DFT results

monoclinic Ag₂AlYSr₂Se₆ (Cm) by GGA-PBEsol (remark: without LO-TO splitting) → highest-frequency Γ mode without LO–TO splitting 272 cm⁻¹
tetragonal PtLaGe₃ (I4mm) by HSE12s (remark: without LO-TO splitting) → highest-frequency Γ mode without LO–TO splitting 244 cm⁻¹
cubic ordered Mg₀.₅Zn₀.₅Y (Fm3̄m) by WC (remark: without LO-TO splitting) → highest-frequency Γ mode without LO–TO splitting 242 cm⁻¹
tetragonal ordered Sr₀.₂₅Ca₀.₇₅S (P4/mmm), under uniaxial strain of -0.75% in the [110] direction by PET-OMat-S (machine-learned potential) (remark: without LO-TO splitting) → highest-frequency Γ mode without LO–TO splitting 278 cm⁻¹
rhombohedral Pd₄Mo (R3̄m) by MACE-MPA-0 (machine-learned potential) (remark: without LO-TO splitting) → highest-frequency Γ mode without LO–TO splitting 199 cm⁻¹
monoclinic ordered PtSi₀.₇₅Ge₀.₂₅ (Pm), under uniaxial strain of -2% in the [001] direction by r²SCAN (remark: without LO-TO splitting) → highest-frequency Γ mode without LO–TO splitting 407 cm⁻¹
tetragonal AgSrO₂ (P4/mmm) by LDA (remark: without LO-TO splitting) → highest-frequency Γ mode without LO–TO splitting 595 cm⁻¹
cubic Hg₃GaAu₄Mg₄ (P4̄3m) by HSE06 (remark: without LO-TO splitting) → highest-frequency Γ mode without LO–TO splitting 222 cm⁻¹
rhombohedral BiLiS₂ (R3̄m) by r2SCAN+D4 (remark: without LO-TO splitting) → highest-frequency Γ mode without LO–TO splitting 588 cm⁻¹
monoclinic ordered Cd₀.₂₅Zn₀.₇₅Se₀.₇₅Te₀.₂₅ (Cm), under uniaxial strain of +1.5% in the [001] direction by HSE06 (remark: without LO-TO splitting) → highest-frequency Γ mode without LO–TO splitting 197 cm⁻¹
trigonal BaSi2 (P-3m1) by r²SCAN (remark: without LO-TO splitting) → highest-frequency Γ mode without LO–TO splitting 402 cm⁻¹; vs measured: BaSi2 (orthorhombic, Pnma): highest zone-centre phonon = 486 cm⁻¹ (film, Raman microscopy)
ZrPtGe (P21/m) by PET-OMat-S (machine-learned potential) (remark: without LO-TO splitting) → highest-frequency Γ mode without LO–TO splitting 256 cm⁻¹
tetragonal SnCd₃Se₄ (I4̄2m) by MACE-MPA-0 (machine-learned potential) (remark: without LO-TO splitting) → highest-frequency Γ mode without LO–TO splitting 152 cm⁻¹
orthorhombic Rh₂Ta (Cmcm), under biaxial strain of -1.2% in the (010) plane by SevenNet-l3i5 (machine-learned potential) (remark: without LO-TO splitting) → highest-frequency Γ mode without LO–TO splitting 202 cm⁻¹
tetragonal Bi₄AgNi (P4/mmm) by GGA-PBEsol (remark: without LO-TO splitting) → highest-frequency Γ mode without LO–TO splitting 116 cm⁻¹
trigonal CdClI (P3m1) by rVV10 (remark: without LO-TO splitting) → highest-frequency Γ mode without LO–TO splitting 179 cm⁻¹
KCuH2 (C2/m), +3% uniaxial strain along [001] by GGA-PBEsol (remark: without LO-TO splitting) → highest-frequency Γ mode without LO–TO splitting 1379 cm⁻¹
tetragonal Al₂SnFe₃ (P4/mmm) by HSE03 (remark: doubtful; without LO-TO splitting) → highest-frequency Γ mode without LO–TO splitting 295 cm⁻¹
rhombohedral Ga₂InB₂As₅ (R3m) by PET-MAD-S 1.6 (machine-learned potential) (remark: without LO-TO splitting) → highest-frequency Γ mode without LO–TO splitting 629 cm⁻¹
orthorhombic Zn₂CuAg (Pmm2) by PET-OMAD-S (machine-learned potential) (remark: without LO-TO splitting) → highest-frequency Γ mode without LO–TO splitting 223 cm⁻¹
rhombohedral ordered Mg₀.₂₅Zn₀.₇₅S (R3m) by HSE06 (remark: without LO-TO splitting) → highest-frequency Γ mode without LO–TO splitting 392 cm⁻¹
orthorhombic Hf₂ScN (Cmmm) by GGA-PBEsol (remark: without LO-TO splitting) → highest-frequency Γ mode without LO–TO splitting 608 cm⁻¹
monoclinic Sn₂TiSe₆ (C2/m) by rVV10 (remark: without LO-TO splitting) → highest-frequency Γ mode without LO–TO splitting 243 cm⁻¹
tetragonal Re₂NbZr (P4/mmm), +2.25% shear, axes [100] and [001] by GGA-PBEsol (remark: without LO-TO splitting) → highest-frequency Γ mode without LO–TO splitting 282 cm⁻¹
wurtzite-derived Mg₂PN₃, +1% [001] uniaxial strain, lateral dimensions fixed by r²SCAN (remark: without LO-TO splitting) → highest-frequency Γ mode without LO–TO splitting 997 cm⁻¹
PdRhO₂ delafossite, under uniaxial strain of -2% in the [112̄0] direction by r²SCAN (remark: without LO-TO splitting) → highest-frequency Γ mode without LO–TO splitting 675 cm⁻¹; vs measured: unstrained PdRhO2 (delafossite, R-3m): highest zone-centre phonon = 664 cm⁻¹ (A1g, highest of Raman-active modes only, Raman scattering)
hexagonal Ta₃B₂S (P6₃/mmc) by MACE-MPA-0 (machine-learned potential) (remark: without LO-TO splitting) → highest-frequency Γ mode without LO–TO splitting 582 cm⁻¹
tetragonal Ru₃Cu₃NbTa (P4mm) by PET-OMAD-S (machine-learned potential) (remark: without LO-TO splitting) → highest-frequency Γ mode without LO–TO splitting 231 cm⁻¹
tetragonal LiTi (P4/nmm) by HSE06 (remark: without LO-TO splitting) → highest-frequency Γ mode without LO–TO splitting 334 cm⁻¹
trigonal Al₅InAs₃Sb₃ (P3m1), under biaxial strain of -1% in the (112̄0) plane by HSE06 (remark: without LO-TO splitting) → highest-frequency Γ mode without LO–TO splitting 382 cm⁻¹
orthorhombic Y₂GeO₅ (yttrium oxyorthogermanate) (Cmc2₁), under biaxial strain of -1% in the (001) plane by GGA-PBEsol (remark: without LO-TO splitting) → highest-frequency Γ mode without LO–TO splitting 826 cm⁻¹
tetragonal AuPt₅ (P4/mmm), +2.4% biaxial (001) strain at constant perpendicular cell length by r²SCAN (remark: without LO-TO splitting) → highest-frequency Γ mode without LO–TO splitting 164 cm⁻¹